Computed values

| Crystal | Symmetry | Case | experimental value | Method | Energy of formation [eV/atom] |
|---|---|---|---|---|---|
| B₇N₂P₂As₃ | Cm | - | - | PBEsol | -0.12 |
| Ti₁₀Mn₈FeNi | I4/mmm | - | - | PBEsol | -0.33 |
| MgC₁₂ | - | two-dimensional crystal | - | PBEsol | 0.11 |
| Sc₃Pd₂Al₄ | P6̄ | - | - | HSE06 | -0.87 |
| Li4CuBr5 | R3m | - | - | PET-MAD-S 1.6 (machine-learned potential) | -1.55 |
| ZrSi | Cmmm | - | ZrSi (phase not stated): formation enthalpy -155 kJ/mol, or -0.802 eV/atom (298 K) | optB88-vdW | -0.52 |
| Co₃AgCu₂ | P3m1 | - | - | r²SCAN | 0.21 |
| Mg2SnHg2S5 | R3m | - | - | PBEsol | -0.68 |
| MoNi3 | P63/mmc | - | - | HSE06 | 0.16 |
| Li₃MgRu₄Zn₄ | Cm | - | - | PBEsol | 0.06 |
| HfTiO4 | P-4m2 | - | HfTiO4 (orthorhombic alpha-PbO2 type, disordered, Pbcn): formation enthalpy -3.513 eV/atom (powder, 298 K, oxide-melt solution calorimetry with tabulated oxide enthalpies) | r²SCAN | -3.52 |
| LiBiO₂ | P4/nmm | - | - | rev-vdW-DF2 | -1.61 |